MACE-MPA-0 (machine-learned potential) gives CdMgSe6Zn4 (Cm) a bulk modulus K of 51 GPa.
PBEsol gives Mg2Be2Zn3S7 (Cm) a directionally averaged hole effective mass (harmonic mean) of 0.557 m₀.
r2SCAN+rVV10 predicts that B4CrCuNb4 (P4/m) has an enthalpy of formation of -0.6 eV atom⁻¹.
PET-OMat-S (machine-learned potential) gives CsF6Tc (R-3m) (+3% biaxial (0001) strain at constant perpendicular cell length) an E_strain of 2.364 meV atom⁻¹ and an average of the two in-plane principal stresses (tension taken as positive) of 0.558 GPa.
rVV10 gives C10H8Br2F2N2Pt (P-1) (at a pressure of 0.5 GPa) a V/N of 12 Å³ per atom.
HSE06+D3(BJ) gives BiHS (P3m1) (at the lattice parameters of BiSF) a calculated electronic band gap of 1.1 eV.
PBEsol gives CuNi2Sn (P4/mmm) (at the lattice parameters of Pd2CuSn) a bulk modulus K of 68 GPa.
LDA+U predicts that O12ReU3 (Im-3m) (+0.75% (110) biaxial strain) has a magnetization M of 0.1 μ_B/atom.
r2SCAN gives Hg3Mg2Si4Sr2Zn (Cm) (at the lattice parameters of Sr2Mg2ZnCu3Si4) a Debye temperature from elastic constants of 317.7 K.
SevenNet-0 (machine-learned potential) predicts that Hf4MoSi3 (I4/mcm) (-0.8% (110) biaxial strain) has a V/N of 17 Å³ per atom.
HSE03 predicts that PbU (Pm-3m) has a DOS near EF (about ±0.2 eV) of 0.673 states/eV per atom, a spin polarisation in the vicinity of the Fermi level of 23.95 % and a largest on-site spin moment of 2.975 μ_B.
r2SCAN gives Ag2AuIn (P4/mmm) a DOS near EF (about ±0.2 eV) of 0.272 states/eV per atom, a mean Fermi velocity ⟨vF⟩ of 13.00 10⁵ m/s, a Voigt–Reuss–Hill shear modulus of 22.09 GPa, an E_Hill of 61.84 GPa, a single-crystal elastic constant C11 of 122.7 GPa and a single-crystal elastic constant C12 of 108.9 GPa.
PBEsol gives SiTiV (P4/nmm) a DOS near EF (about ±0.2 eV) of 0.563 states/eV per atom.
rVV10 gives S3Sn2Zn (I4/mmm) a softest optical mode frequency at q = 0 (negative if unstable) of -133.1 1/cm.
PBEsol gives Rh2Pt3Cu2 (R3m) a D_calc of 15.93 g/cm^3, an average nearest-neighbor distance of 2.611 Å, an a-axis length of 2.700 Å, a c lattice constant of 45.48 Å and an average Rh-site bond length (12 nearest neighbors) of 2.694 Å.
HSE06 predicts that CsGeS5Ta (P-1) (at a pressure of 1 GPa) has a calculated smallest valence-to-conduction band gap at the same k-point of 1.697 eV.
MACE-MPA-0 (machine-learned potential) predicts that Cl6In2KY (R3) (remark: without LO-TO splitting) has a highest optical phonon frequency at Γ of 248 1/cm.
PET-MAD-S 1.6 (machine-learned potential) gives TaSi7C3Ge5 (R3m) a Voigt–Reuss–Hill shear modulus of 54.40 GPa, an E_Hill of 140.1 GPa, a single-crystal elastic constant C11 of 175.4 GPa, a single-crystal elastic constant C12 of 63.89 GPa, a single-crystal elastic constant C13 of 69.60 GPa and a single-crystal elastic constant C33 of 241.5 GPa.
HSE06+D3(BJ) predicts that Cl7ScSe (P1) (at the lattice parameters of AlSeCl7) has a calculated smallest valence-to-conduction band gap at the same k-point of 4.178 eV.
PBEsol predicts that Cd2Pb3Se5 (R-3m) (uniaxial strain ∥ [11-20]: -1%) has a calculated electronic band gap of 0.2 eV.
LDA predicts that AlTa5 (C2/m) (at a pressure of 6 GPa) has a DOS near EF (about ±0.2 eV) of 0.818 states/eV per atom.
MACE-MPA-0 (machine-learned potential) gives Ni5Sn (C2/m) a softest optical mode frequency at q = 0 (negative if unstable) of 99.52 1/cm.
PBEsol gives NpSn3 (P4/mmm) (+0.5% (100) biaxial strain) a magnetization M of 0.0 μ_B/atom.
v2-sregTM gives CaMg2Hf9P3 (P-3m1) a DOS near EF (about ±0.4 eV) of 0.646 states/eV per atom.
PBEsol gives AuLi2Sb (F-43m) (uniaxial strain ∥ [110]: -0.75%) a V/N of 17 Å³ per atom. Experiment gives unstrained AuLi2Sb (F-43m) a volume of 16.71 Å³/atom (diffraction).
PBEsol predicts that Hg3MgSSe3 (P3m1) has a Voigt–Reuss–Hill shear modulus of 13.94 GPa, an E_Hill of 38.37 GPa, a single-crystal elastic constant C11 of 72.12 GPa, a single-crystal elastic constant C12 of 45.77 GPa, a single-crystal elastic constant C13 of 36.89 GPa and a single-crystal elastic constant C33 of 81.00 GPa.
MACE-MPA-0 (machine-learned potential) gives Ta2W3 (R-3m) (uniaxial strain ∥ [0001]: -4.5%) a V/N of 17 Å³ per atom.
rVV10 gives Nb2SnSe6 (C2/m) a DOS near EF (about ±0.2 eV) of 0.498 states/eV per atom.
r2SCAN+rVV10 gives Pd2CoNiSb8 (P-1) a DOS near EF (about ±0.4 eV) of 0.415 states/eV per atom.
PBEsol+DMFT gives MnSn6 (Cmcm) (at a pressure of 1 GPa) a largest lasting magnetic moment of any d shell in the paramagnetic regime of 3.463 μ_B and a maximum short-time (τ = 0) d-shell moment of 3.624 μ_B.
SG4 predicts that BaRb2Se4Sn2 (C2/m) (remark: doubtful) has a directionally averaged hole effective mass (harmonic mean) of 0.599 m₀.
r2SCAN gives ordered Hf0.25Ti0.75O2 (C2/m) an enthalpy of formation of -3.5 eV atom⁻¹.